- Br1 P1 Ti1 (P3m1): DFT-LDA theoretical largest eigenvalue gap in the neighborhood of the Fermi level 1.167 eV, theoretical gap between the highest occupied and lowest unoccupied levels 1.167 eV
- CdZn3O4 (P3m1): PBE0@PBE theoretical largest eigenvalue gap in the neighborhood of the Fermi level 2.435 eV, theoretical gap between the highest occupied and lowest unoccupied levels 2.435 eV [measured: CdZn3O4 (alloy, P63mc): band gap 2.46 eV (film, near-band-edge luminescence)]
- SiGe (Pmm2), C substituting for Ge (site 3 of 4), 1 in 12: HSE06@PBE (remark: doubtful: the k-points may have missed a band edge, or a crossing of bands) theoretical largest eigenvalue gap in the neighborhood of the Fermi level 0.953 eV, theoretical gap between the highest occupied and lowest unoccupied levels 0.953 eV [measured: Si0.5Ge0.5 (alloy, amorphous): optical gap 1.43 eV (film, hydrogenated a-Si,Ge:H, about 50 at.% Ge, magnetron sputtered, Tauc plot)]
- Cd2 Ge1 O6 Si1 (R3), substitutional antimony impurity at the silicon site, 1 out of 4: WC theoretical largest eigenvalue gap in the neighborhood of the Fermi level 1.485 eV, theoretical gap between the highest occupied and lowest unoccupied levels 0.000 eV